{"formula": "CdMgGe2N4", "sg": "No. 7", "xc": "HSE06+D3", "theoretical electronic band gap [eV]": 3.17}
{"formula": "double perovskite TaScBa2O6", "case": "point defect N_O", "xc": "r2SCAN, against HSE06's band edges", "donor energy level below the bottom of the conduction band [eV]": 3.16, "acceptor charge transition level referenced to the VBM [eV]": 1.84, "depth of the deepest N level [eV]": 1.84}
{"formula": "Ga2CuAsS2", "sg": "No. 119", "xc": "DFT (r2SCAN)", "crystallographic density Dx [g/cm^3]": 4.74, "formation energy with respect to competing phases [meV per atom]": 39, "cohesive energy Ec [eV atom⁻¹]": 3.63}
{"formula": "Al5AgS8", "sg": "No. 216", "xc": "hybrid DFT (HSE06)", "theoretical min. direct gap [eV]": 2.43, "theoretical Eg (with SOC) [eV]": 2.40}
{"formula": "Ti8P9(101) surface", "sg": "No. 12", "xc": "DFT (r2SCAN)", "γ_surf [J/m²]": 1.22}
{"formula": "SnBi2TeO8", "sg": "No. 2", "xc": "hybrid DFT (HSE06)", "theoretical electronic band gap [eV]": 4.23}
{"formula": "CuScSi", "sg": "No. 62", "xc": "DFT (r2SCAN)", "theoretical electronic band gap [eV]": 0.00}
{"formula": "NiTe3", "sg": "No. 58", "xc": "r2SCAN+rVV10", "volume per atom [A^3/atom]": 25.0}
{"formula": "Co2O3(001) surface", "sg": "No. 141", "xc": "r2SCAN+U", "remark": "with the H2O split", "adsorption energy of H2O at a cation site [eV]": -0.86, "ΔΔE_ads(H2O − NH3) at a metal/metalloid ion site [eV]": 0.37}
{"formula": "PbGaSbO4", "sg": "P42/m", "xc": "r2SCAN, with faces that a learned potential relaxed and DFT didn't", "5 nm particle formation energy from slabs optimized with a machine learning potential rather than DFT [eV atom⁻¹]": -1.539}
{"formula": "Hf11Nb5N16", "sg": "I4mm", "xc": "DFT-PBEsol", "B0 [GPa]": 292}
{"formula": "MoTh2N3(110) surface", "sg": "No. 71", "xc": "DFT (r2SCAN)", "workfunction [eV]": 2.91}
{"formula": "SnOF2", "sg": "No. 62", "xc": "r2SCAN+rVV10", "modulus of rigidity [GPa]": 22, "E [GPa]": 54}
{"formula": "Ti3Lu2Rb2O10", "sg": "No. 7", "xc": "DFT (r2SCAN)", "volume per atom [A^3/atom]": 13.1}
{"formula": "Sn6Ag9Pt2Li7", "sg": "No. 156", "xc": "DFT (r2SCAN)", "volume per atom [A^3/atom]": 18.2}
{"formula": "Sr2AgTcO6", "sg": "P21/c", "xc": "DD-r2SCANH with spin-orbit coupling", "lowest direct band-to-band transition energy minus band gap in DD-r2SCANH [eV]": 0.00}
{"formula": "α-ThSi2-type LaSi2", "sg": "I41/amd", "case": "compare: mixture", "observed": "band gap 0 eV (a metal, no gap)", "xc": "RPBE", "bandgap computed using the RPBE functional [eV]": 0.00}
{"formula": "ErNiSn", "sg": "P63mc", "case": "compare: structure", "xc": "PBEsol against the same structure relaxed again", "ΔE (PBEsol) with respect to the trial's reported lower-lying structure [meV per atom]": 53}
{"formula": "NiFeP", "sg": "No. 189", "xc": "DFT (r2SCAN)", "volume per atom [A^3/atom]": 11.2}
{"formula": "Tl2Zr6N5", "sg": "P-3m1", "xc": "DFT (r2SCAN)", "theoretical electronic band gap [eV]": 0.00}
{"formula": "Ga3La3Sb2O12", "sg": "No. 230", "xc": "DFT (r2SCAN)", "theoretical electronic band gap [eV]": 1.74}
{"formula": "Pt2Rh3Ni(100) surface", "sg": "No. 123", "xc": "DFT (r2SCAN)", "workfunction [eV]": 4.83}
{"formula": "CoBa2O4", "sg": "No. 14", "observed": "ordered moment 2.69 μB (monoclinic, single crystal, for Co, 5 K, single-crystal neutron diffraction)", "xc": "r2SCAN+U", "largest local moment [μB]": 2.94, "magnetisation μ0M [T]": 0.00, "min(E_non-FM) − EFM [meV per magnetic atom]": -9}
{"formula": "TiBeSi", "sg": "P63/mmc", "xc": "DFT (r2SCAN)", "mean formation energy of a set of vacancies [eV]": 1.45}
{"formula": "Eu4CaC3P2(010) surface", "sg": "No. 62", "xc": "DFT (r2SCAN)", "remark": "on (010), with the saddle 0.62 eV below the gas", "r²SCAN barrier height Eb for dissociative chemisorption of gaseous NH3 [eV]": 0.00}
{"formula": "Cu2Pd2Er5(109) surface", "sg": "No. 139", "xc": "DFT (r2SCAN)", "γ_surf [J/m²]": 1.18}
{"formula": "Y2La2CsTe5(0001) surface", "sg": "No. 194", "case": "alt. termination", "xc": "r2SCAN+rVV10", "γ_surf [J/m²]": 0.63}
{"formula": "Pb3AgMg4(104) surface", "sg": "No. 123", "xc": "RPBE", "E_ads of OH (RPBE) [eV]": -1.07, "chlorine adsorption energy calculated with the RPBE functional [eV]": -1.41, "RPBE adsorption energy of Cl relative to that of OH [eV]": -0.34}
{"formula": "Cs3Na2Ti8O18", "sg": "C2/m", "xc": "DFT (r2SCAN)", "modulus of rigidity [GPa]": 25.9, "E [GPa]": 67.8}
{"formula": "Cd4PoTe3", "sg": "No. 121", "xc": "r2SCAN+rVV10", "net spin moment [μ_B/atom]": 0.00}
{"formula": "CsSi3BP4", "sg": "No. 11", "xc": "vdW-DF-cx", "crystallographic density Dx [g/cm^3]": 2.82, "formation energy with respect to competing phases [meV per atom]": 46}
{"formula": "Pa2Sr2O7", "sg": "No. 227", "xc": "SCAN", "volume per atom [A^3/atom]": 16.4}